Compound & Space group & Case & Functional & Remark & Result & measured \\
\hline
HfNbW4Zr2Si8 & Pm & - & r²SCAN & - & average distance between Hf and its 7 nearest neighbours 2.672 angstrom; average distance between Nb and its 7 nearest neighbours 2.693 angstrom & - \\
B2Te5 & I4/m & Si substituting for B, 1 in 8 & GGA-PBEsol & - & calculated maximum gap around the Fermi energy 0.714 eV; calculated electronic gap between occupied and empty levels 0.000 eV & - \\
FeB4 & Pnnm & (001) surface, 6.0 Å film & GGA-PBE & doubtful & average nearest-neighbor distance ⟨d$_{NN}$⟩ 1.731 angstrom; slab thickness d between the centres of the outermost atoms 4.296 angstrom; min. internuclear distance 1.632 angstrom & - \\
WMoCuAl$_{5}$ & P4/mmm, #123 & Ti-for-Mo substitution, 1 in every 4 substituted & SevenNet-0 (machine-learned potential) & - & ΔE$_{sub}$ -0.01 eV & - \\
GeS2 & P3221 & (0001) surface, 9.2 Å film & GGA-PBE & - & EA 4.84 eV & - \\
beta-germanium nitride (0001) surface & P6$_{3}$/m, #176 & 4.7-Å-thick slab & GGA-PBE & - & E$_{surf}$ 2.00 J m⁻² & - \\
FeNi$_{4}$ & C2/m, #12 & Ag-for-Ni substitution, 1 in every 24 substituted & r²SCAN & - & DOS within ~0.4 eV of E$_{F}$ 0.938 states/eV per atom; spin polarization around the Fermi energy -69.43 %; net spin magnetic moment per cell 34.54 μ_B; maximum local spin moment 3.154 μ_B & - \\
MoPb$_{2}$ (0001) surface & P6$_{4}$22, #181 & 5.0-Å-thick slab & MACE-MPA-0 (machine-learned potential) & - & E$_{surf}$ 0.10 J m⁻² & - \\
TaFe & Pm-3m, #221 & - & r2SCAN+rVV10 & - & calculated band gap E$_{g}$ 0.00 eV & - \\
Ga$_{5}$AlAs$_{6}$ & P3m1, #156 & Zn-for-Ga substitution (site 3 of 5), 1 in every 20 substituted & GGA-PBEsol & doubtful & net spin magnetic moment per cell 0.273 μ_B; maximum local spin moment 0.017 μ_B & - \\
Ga$_{2}$AlSb$_{3}$ (100) surface & Imm2, #44 & 4.4-Å-thick slab & GGA-PBE & - & EA 3.85 eV & - \\
full-Heusler Co$_{2}$MnGa & - & - & GGA-PBE & - & DOS within ~0.2 eV of E$_{F}$ 0.636 states/eV per atom; average band velocity magnitude at E$_{F}$ 1.881 10⁵ m/s; maximum local spin moment 2.694 μ_B & ordered moment = 3 μB (L21, for Mn) \\
ordered ZnSe$_{0.5}$Te$_{0.25}$S$_{0.25}$ (100) surface & I-42m, #121 & 14.2-Å-thick slab & WC & - & calculated E$_{g}$ (direct) 0.838 eV & - \\
SnSe2 & I-42d & (110) surface, 17.8 Å film & HSE06@PBE & - & calculated band gap E$_{g}$ 2.00 eV & bulk SnSe2 (1T layered hexagonal (trigonal), P-3m1): band gap = 1.0 eV (optical absorption) \\
GeBiSbS4 & R3m & neutral Cu interstitial, 28-atom cell & rVV10 & - & maximum host-atom displacement 0.261 angstrom & - \\
LaYAl$_{2}$O$_{6}$ & R32, #155 & neutral missing Al atom, 40-atom cell, chemical potentials of the pure elements & GGA-PBE & - & defect formation energy 11.50 eV & - \\
Ti$_{2}$SnN$_{3}$Br & P4/mmm, #123 & - & GGA-PBEsol & - & incompressibility 168 GPa & - \\
hafnium disulfide & - & nanosheet & revPBE & - & EA 4.99 eV & - \\
cubic perovskite strontium titanate & - & neutral Ti antisite on the Sr site, 40-atom simulation cell & revPBE & - & net spin magnetic moment per cell 1.98 μ_B; maximum local spin moment 1.404 μ_B & - \\
VTaO$_{4}$ & Pmn2$_{1}$, #31 & - & SevenNet-l3i5 (machine-learned potential) & - & G$_{Hill}$ 65.31 GPa; VRH-averaged elastic modulus E 173.4 GPa; ω$_{max}$(Γ) of the simulation cell 817.2 cm^-1 & - \\
HfTa$_{2}$Ge$_{2}$Si$_{4}$ & C222, #21 & - & optB86b-vdW & - & DOS within ~0.2 eV of E$_{F}$ 0.215 states/eV per atom & - \\
ordered Mg$_{0.75}$Zn$_{0.25}$O & P-6m2, #187 & neutral Zn self-interstitial, 32-atom simulation cell & PBE0@PBE & - & calculated maximum gap around the Fermi energy 3.246 eV; calculated electronic gap between occupied and empty levels 3.246 eV & - \\
ordered Zn$_{0.75}$Cd$_{0.25}$Se & I-42m, #121 & - & MACE-MPA-0+D3(BJ) (machine-learned potential) & - & formation enthalpy -0.49 eV atom⁻¹ & - \\
D022 TiAl3 & I4/mmm & (100) surface, 7.6 Å film & GGA-PBE & - & calculated band gap E$_{g}$ 0.00 eV & bulk TiAl3 (phase not stated): band gap = 0 eV (metallic, no gap) \\
GeSc$_{2}$Se$_{2}$Te$_{2}$ (010) surface & Imm2, #44 & 8.7-Å-thick slab & optB88-vdW & - & EA 4.34 eV & - \\
CuAl2-type Ta$_{2}$Ni & I4/mcm, #140 & - & GGA-PBE & - & volume per atom 15.7 A^3/atom & volume = 15.55 Å³/atom (diffraction) \\
SnSTe & P3m1 & - & vdW-DF-cx & - & calculated band gap E$_{g}$ 0.00 eV & - \\
FeB-type YNi & - & - & GGA-PBEsol & - & a 7.028 angstrom; unit-cell edge length b 4.078 angstrom; length of lattice vector c 5.398 angstrom; mass per unit volume 6.337 g/cm^3; average nearest-neighbor distance ⟨d$_{NN}$⟩ 2.659 angstrom; min. internuclear distance 2.485 angstrom & a = 7.156, b = 4.124, c = 5.515 Å (diffraction, on the paper's own axes) \\
Ba2HgBi2 & Ibam & - & GGA-PBEsol & - & formation enthalpy -0.77 eV atom⁻¹ & - \\
Mg3Zn5S8 & Pm & - & mBJ & - & calculated maximum gap around the Fermi energy 3.970 eV; calculated electronic gap between occupied and empty levels 3.970 eV & - \\
ordered NbWS$_{0.5}$Se$_{3.5}$ & Pm, #6 & As-for-Se substitution (site 7 of 7), 1 in every 14 substituted & GFN1-xTB (tight binding) & - & DOS within ~0.4 eV of E$_{F}$ 0.661 states/eV per atom & - \\
Ga4Te3S & P3m1 & Fe substituting for Ga (site 1 of 4), under -2% of biaxial strain in the (0001) plane, 1 in 16 & PBE+D3(BJ) & doubtful: the moment doesn't fit the electron count, so bands are partly filled on this k-mesh & net spin magnetic moment per cell 4.316 μ_B; maximum local spin moment 3.035 μ_B & - \\